MgHf2N2Se2 (No. 166) by r2SCAN+rVV10 → volume 16 Å³ per atom
orthorhombic AgF2 by r2SCAN+rVV10 → computed least direct gap 0.88 eV; vs experiment: band gap = 2.2 eV (alpha-AgF2, ceramic, spectroscopic ellipsometry)
B2AsP (No. 115) by HSE06 hybrid DFT → computed least direct gap 1.71 eV, computed band gap with spin-orbit coupling 1.56 eV
(101)-oriented Na5Ta12N20 surface (No. 12) by r2SCAN meta-GGA → work function 3.5 eV
Bi2TiO5 (No. 8) by r2SCAN meta-GGA → formation energy -2.1 eV per atom
Y2AcSeS3 (Cmcm), (130) surface by r2SCAN meta-GGA → work function 2.3 eV
TiNF (No. 59) by vdW-DF-cx → volume 12 Å³ per atom
MgAl2SnN4 (No. 7) by r2SCAN meta-GGA → computed band gap 2.8 eV
Ca3GdAgPd11O16 (Cm) by r2SCAN meta-GGA (remark: the magnetic order is undecided) → largest atomic moment 6.90 μB, magnetisation 0.21 T, lead of parallel spins over the best other order -4 meV per magnetic atom
(110)-oriented Cs2Cd6S7 surface (No. 102) by r2SCAN+rVV10 → surface energy 0.5 J/m²
MoFeSi (No. 63) by r2SCAN+rVV10 → density 8.10 g/cm³, energy above competing phases -18 meV/atom, cohesive energy 5.60 eV/atom, states at Fermi level 0.48 per eV per atom
GaCl2F (No. 2) by r2SCAN+rVV10 → density 3.21 g/cm³, energy above competing phases 41 meV/atom, cohesive energy 3.49 eV/atom
TlTaO3 (Fd-3m), (331) surface by r2SCAN meta-GGA → surface energy 0.9 J/m²
La2NH3 (No. 224) by HSE06 hybrid DFT → computed band gap 1.1 eV
ZrTaO3F3 (No. 62) by r2SCAN meta-GGA → magnetic moment 0.0 μB per atom
RbMnZnAs2 (I-4m2), (001) surface by r2SCAN meta-GGA → surface energy 0.3 J/m²
PbV2O7 (No. 176), element: O by r2SCAN+U → energy of a vacancy of O in a face 1.52 eV
SiSe (No. 36) by r2SCAN+rVV10 → shear modulus 21 GPa, Young's modulus 51 GPa
RbAlS2 (No. 15) by r2SCAN+rVV10 → volume 28 Å³ per atom
VO (No. 221) by r2SCAN meta-GGA → magnetic moment 0.0 μB per atom
Ni21Cd5In9Sb7 (No. 174) by r2SCAN meta-GGA → volume 17 Å³ per atom
MgAl2V3O8 (No. 166) by r2SCAN meta-GGA → largest atomic moment 1.73 μB, magnetisation 0.00 T, lead of parallel spins over the best other order -71 meV per magnetic atom
RbLiO (No. 64) by r2SCAN+rVV10 → volume 16 Å³ per atom; vs experiment: RbLiO (Pnma): volume = 17.11 Å³/atom (diffraction)
(311)-oriented ZrPd6Sn surface (No. 225) by r2SCAN meta-GGA → surface energy 1.8 J/m²
Ta3Nb3Sb2 (P4mm) by r2SCAN meta-GGA → magnetic moment 0.0 μB per atom
Ta2RuAu (No. 51) by r2SCAN meta-GGA → bulk modulus 231 GPa
ZnAs2O4 (No. 62) by HSE06 hybrid DFT → computed least direct gap 3.98 eV
Zr2N2Te (No. 194) by r2SCAN meta-GGA → density 6.70 g/cm³, energy above competing phases -65 meV/atom, cohesive energy 6.29 eV/atom, states at Fermi level 0.09 per eV per atom
Zr2SiAsS2 (No. 115) by r2SCAN meta-GGA → volume 18 Å³ per atom
LiMg4GaF12 (No. 109) by r2SCAN meta-GGA → bulk modulus 94 GPa
NaRh3O6 (C2/m) by r2SCAN meta-GGA (remark: the magnetic order is undecided) → largest atomic moment 0.30 μB, magnetisation 0.07 T, size of the spin polarisation at Fermi level 28 %
double perovskite La2MgSnO6 by HSE06 hybrid DFT → computed band gap 4.8 eV